spinel CdAl2O4 (Fd-3m): theory against experiment

Formation energy: expt.: -1917 kJ/mol, or -2.838 eV/atom (formation enthalpy, 298 K, Kubaschewski's thermochemical tables) | calculated: DFT-LDA -2.778 eV/atom; r2SCAN meta-GGA -2.695 eV/atom; r²SCANh -2.717 eV/atom; r²SCAN+D3(BJ) -2.728 eV/atom; HSE06 hybrid DFT -2.542 eV/atom; r²SCAN0 -2.749 eV/atom; DFT (PBEsol) -2.507 eV/atom; SevenNet-0 (machine-learned potential) -2.461 eV/atom; RPA@r²SCAN -2.775 eV/atom; DFT (PBE) -2.438 eV/atom; SCAN -2.771 eV/atom; r²SCAN+rVV10 -2.745 eV/atom; vdW-DF2 -2.758 eV/atom; TM -2.531 eV/atom